compound & space group & case & method & remark & average electron effective mass [m_e] & measured \\
\hline
Au$_{2}$BaSiSe$_{4}$ & No. 23 & - & DFT-HSE06 & - & 0.27 & - \\
Zn$_{2}$SSe & No. 156 & - & PBEsol+SOC & - & 0.14 & - \\
Cs2MgZnP2 & P-4m2 & - & DFT-PBEsol & - & 0.25 & - \\
Ba2TlNbO6 & Fm-3m & - & DFT-PBEsol & - & 0.33 & - \\
Cs2Rb2KCuAs2 & R-3m & - & DFT-r2SCAN & - & 0.23 & - \\
AgTl$_{3}$H$_{4}$ & No. 44 & - & N12-SX & - & 0.23 & - \\
ScNaTe$_{2}$ & No. 194 & - & DFT (LDA) & - & 0.52 & - \\
silver tetrachlorogallate & No. 2 & - & PBEsol+D3(BJ) & - & 0.43 & - \\
selenium monosulfide & No. 1 & - & DFT (LDA) & - & 0.94 & - \\
Zn$_{3}$CdMgSe$_{5}$ & No. 44 & - & TASK & - & 0.19 & - \\
Zn$_{2}$HgMgTeSe$_{3}$ & No. 8 & -3% equibiaxial strain in (001) & DFT-HSE06 & - & 0.13 & - \\
Zn$_{3}$Cd$_{2}$S$_{3}$Se$_{2}$ & No. 160 & - & DFT-r2SCAN & - & 0.15 & - \\
InGaZnO4 & R3m & +3% biaxial strain in the (11-20) plane & vdW-DF3-opt2 & - & 0.17 & unstrained InGaZnO4 (R-3m): electron mass 0.2 m_e (Seebeck coefficient against carrier density) \\
SrB2PtO6 & R-3 & -3.6% biaxial strain in the (0001) plane & TASK & - & 2.29 & - \\
MgAl2O4 & R3m & - & HSEsol & - & 0.43 & - \\
PtZrS$_{4}$ & No. 2 & - & DFT (LDA) & - & 1.01 & - \\
C$_{22}$H$_{10}$Cl$_{4}$N$_{2}$ & No. 2 & under an applied pressure of 6 GPa & r2SCAN+D3(BJ) & - & 1.02 & - \\
α-arsenic(III) telluride & - & +3% strain along [001], no Poisson relaxation & r2SCAN+D3(BJ) & - & 0.12 & unstrained As2Te3 (C2/m): electron mass 0.36 m_e (300 K) \\
WHfO$_{5}$ & No. 6 & -1% equibiaxial strain in (001) & DFT-r2SCAN & doubtful & 1.19 & - \\
ZnLiNaO$_{2}$ & No. 156 & uniaxially strained by -1.2% along [0001] & DFT-HSE06 & - & 0.32 & - \\
Cd$_{2}$GeS$_{4}$ & No. 121 & - & DFT-HSE06 & - & 0.24 & - \\
Ga$_{4}$Te$_{2}$SeS & No. 160 & - & HSE06+D3(BJ) & doubtful & 0.31 & - \\
Sr$_{3}$Sb$_{2}$O$_{8}$ & No. 166 & - & DFT-r2SCAN & - & 0.40 & - \\
Cu$_{4}$Mg$_{2}$SiGeS$_{6}$Se$_{2}$ & No. 8 & - & DFT-HSE06 & - & 0.28 & - \\
RbTaBr6 & R-3m & - & DFT-r2SCAN & doubtful: two programs disagree under PBEsol & 1.54 & - \\
Sn$_{2}$Ca$_{3}$O$_{7}$ & No. 139 & - & DFT-HSE06 & - & 0.34 & - \\
NaBrF$_{2}$ & No. 166 & under an applied pressure of 10 GPa & PBEsol+D3 & - & 0.74 & - \\
C16H4Cl4N4 & P-1 & - & rVV10 & - & 3.99 & - \\
Sr2CaBr6 & C2/m & - & r2SCAN+D3(BJ) & - & 0.41 & - \\
antifluorite magnesium methanide & - & -2.25% equibiaxial strain in (001) & DFT-r2SCAN & - & 0.27 & - \\
CdNa$_{2}$STe & No. 156 & - & DFT (LDA) & - & 0.12 & - \\
Sn$_{3}$CdS$_{4}$ & No. 166 & - & N12 & doubtful: the gap is so narrow that the bands may be inverted & 0.16 & - \\